DFT results

| crystal | symmetry | system | theory | remark | result | observed |
|---|---|---|---|---|---|---|
| chalcopyrite GaAlN2 | - | under biaxial strain of +0.8% in the (100) plane | PBEsol on HSE06 bands + SOC | doubtful | directionally averaged hole mobility at room temperature 48.16 cm² V⁻¹ s⁻¹; ⟨μh⟩ in the strained plane (300 K) 47.02 cm² V⁻¹ s⁻¹; hole mobility perpendicular to the strained plane at room temperature 50.44 cm² V⁻¹ s⁻¹ | Al0.5Ga0.5N (alloy, wurtzite, P63mc): hole mobility 2.7 cm²/(V s) (film, 2.2e+17 carriers per cm³, p-type, Mg-doped, on AlN/sapphire template) |
| half-Heusler TiIrSb | - | uniaxial strain ε = +2.4% along [110] | PBEsol on HSE06 bands + SOC | - | directionally averaged hole mobility at room temperature 131.6 cm² V⁻¹ s⁻¹; μp (∥ stress, 300 K) 79.40 cm² V⁻¹ s⁻¹; average hole mobility perpendicular to the stress at room temperature 157.7 cm² V⁻¹ s⁻¹ | - |
| 2H-tungsten diselenide | P6_3/mmc, no. 194 | - | PBEsol on HSE06 bands + SOC | - | directionally averaged hole mobility at room temperature 448.6 cm² V⁻¹ s⁻¹; basal-plane hole mobility at room temperature 509.2 cm² V⁻¹ s⁻¹; hole mobility parallel to c at room temperature 327.5 cm² V⁻¹ s⁻¹ | hole mobility 80 cm²/(V s) (1e+16 carriers per cm³, 295 K, Hall mobility, Hall coefficient and conductivity), hole mobility 178 cm²/(V s) (4.3e+16 carriers per cm³, in the basal plane, 295 K, Hall mobility, van der Pauw Hall effect) |
| half-Heusler TiPtGe | - | pressure: 15 GPa | PBEsol on HSE06 bands + SOC | - | directionally averaged hole mobility at room temperature 95.14 cm² V⁻¹ s⁻¹ | - |
| ScAlN2 | R-3m | - | PBEsol on HSE06 bands + SOC | doubtful | directionally averaged hole mobility at room temperature 367.0 cm² V⁻¹ s⁻¹; basal-plane hole mobility at room temperature 217.6 cm² V⁻¹ s⁻¹; hole mobility parallel to c at room temperature 665.8 cm² V⁻¹ s⁻¹; ⟨μh⟩ in the strained plane (300 K) 217.6 cm² V⁻¹ s⁻¹; hole mobility perpendicular to the strained plane at room temperature 665.8 cm² V⁻¹ s⁻¹ | - |
| Li2MgCdP2 | P-4m2 | - | PBEsol on HSE06 bands + SOC | - | directionally averaged hole mobility at room temperature 84.38 cm² V⁻¹ s⁻¹; basal-plane hole mobility at room temperature 87.47 cm² V⁻¹ s⁻¹; hole mobility parallel to c at room temperature 78.20 cm² V⁻¹ s⁻¹ | - |
| chalcopyrite-type zinc silicon phosphide | - | under biaxial strain of +1% in the (001) plane | PBEsol on HSE06 bands + SOC | doubtful | directionally averaged hole mobility at room temperature 509.9 cm² V⁻¹ s⁻¹; ⟨μh⟩ in the strained plane (300 K) 441.6 cm² V⁻¹ s⁻¹; hole mobility perpendicular to the strained plane at room temperature 646.4 cm² V⁻¹ s⁻¹ | unstrained ZnSiP2 (I-42d): hole mobility 25 cm²/(V s) (295 K) |
| Y2CS | R3m, no. 160 | under biaxial strain of -2.25% in the (11-20) plane | PBEsol on HSE06 bands + SOC | doubtful | directionally averaged hole mobility at room temperature 88.16 cm² V⁻¹ s⁻¹; ⟨μh⟩ in the strained plane (300 K) 115.1 cm² V⁻¹ s⁻¹ | - |